compound & space group & system & experiment & method & remark & result \\
\hline
Ti2PbC & P6_3/mmc & - & - & SCAN & - & calculated E_gap 0.00 eV \\
Cs2TeBr3I3 & R3m & - & - & SevenNet-l3i5 (machine-learned potential) & without LO-TO splitting & ω_max(Γ) 168 cm^-1 \\
YLuTa2O8 & C2 & ε_[010] = +1%, uniaxial & - & PBE0@PBE & - & calculated minimum vertical band gap 6.892 eV \\
ordered W0.5Mo0.5Se2 & - & two-dimensional structure, uniaxially strained in-plane by +1.2%, normal to a shortest lattice vector & - & DFT (PBEsol) & - & transverse in-plane strain ε_trans -0.220 % \\
Ta2NbVO10 & Pm & - & - & r2SCAN meta-GGA & - & calculated minimum vertical band gap 1.953 eV \\
ordered Ta0.2Nb0.8C & P-6m2 & - & - & r2SCAN meta-GGA & - & density of states N(E) averaged over approximately E_F ± 0.2 eV 0.772 states/eV per atom \\
Co3S4 & Fd-3m & -1.5% uniaxial strain along [001] & unstrained Co3S4 (linnaeite, Fd-3m): density = 4.8 g/cm³ & DFT (PBEsol) & - & D_calc 5.317 g cm⁻³; ⟨d_NN⟩ 2.125 Å; min. Co–1NN distance 2.088 Å; longest Co bond length in the first coordination shell 2.225 Å; mean lateral strain ε_lat 0.520 % \\
RbH & Fm-3m & in the KH lattice & - & HSE03 & - & calculated minimum vertical band gap 3.470 eV \\
theta-Al2O3 & - & - & - & DFT (PBEsol) & - & conduction-band effective mass 0.37 m0 \\
CdO & Fm-3m & - & volume = 12.95 Å³/atom (diffraction) & PW91 & - & cell volume per atom 13.6 Å3/atom \\
Hf2AuCuSi4 & P-4m2 & +1.6% biaxial strain in the (110) plane & - & DFT (PBEsol) & - & density of states N(E) averaged over approximately E_F ± 0.2 eV 0.391 states/eV per atom; mean in-plane normal stress in the tension-positive convention 4.523 GPa \\
AgHgAsTe3 & Cc & - & - & DFT (PBEsol) & - & E_f -0.03 eV atom⁻¹ \\
HgZnSe2 & P3m1 & - & - & Stillinger-Weber (force field) & - & cell volume per atom 25.3 Å3/atom \\
ordered W0.5Mo0.5PCl & P-6m2 & 1.5 GPa & - & DFT-LDA & - & density of states N(E) averaged over approximately E_F ± 0.2 eV 0.677 states/eV per atom \\
SrCaPbTiO6 & I-4 & -1.5% biaxial strain parallel to (001) & - & DFT (PBEsol) & - & conduction-band effective mass 0.42 m0 \\
InCuOTe & Pmm2 & 2 GPa & - & WC+SOC & - & density of states N(E) averaged over approximately E_F ± 0.2 eV 0.292 states/eV per atom; Fermi-surface average of v_F 3.865 10⁵ m/s \\
SnMoS4 & - & sheet, +2% biaxial strain in its plane & - & DFT (PBEsol) & - & density of states N(E) averaged over approximately E_F ± 0.2 eV 0.437 states/eV per atom; strain energy 8.691 meV/atom; mean in-plane stress (σ_xx + σ_yy)/2 (negative in compression) 1.750 N/m \\
Al2ScN3 & P3m1 & +3% uniaxial strain along [1-100] & - & HSE03 & - & calculated minimum vertical band gap 4.145 eV \\
ScTi6Mo & P-6m2 & - & - & DFT (PBEsol) & - & D_calc 5.223 g cm⁻³; ⟨d_NN⟩ 2.848 Å; cell length a 5.795 Å; c lattice constant 4.680 Å; average distance from the Mo site to its 12 nearest neighbors 2.880 Å \\
ordered Mg0.5Cd0.5SnSe2 & Cmmm & ε_[001] = -0.8%, uniaxial & - & DFT (PBE) & - & calculated E_gap 0.00 eV \\
GeSi2N4 & P2_1/m & +3% biaxial strain parallel to (001) & - & GFN1-xTB (tight binding) & - & cell volume per atom 12.3 Å3/atom \\
TaWCrP3 & P3m1 & - & - & MACE-MPA-0 (machine-learned potential) & - & elastic stiffness constant C44 146.6 GPa \\
WTeSe & - & sheet, +2.25% biaxial strain in its plane & - & DFT-LDA & - & ionization potential 5.16 eV \\
ordered Ge1.5Si1.5N4 & R3 & - & - & revPBE & doubtful & hole effective mass m_h* harmonically averaged over directions 1.496 m0 \\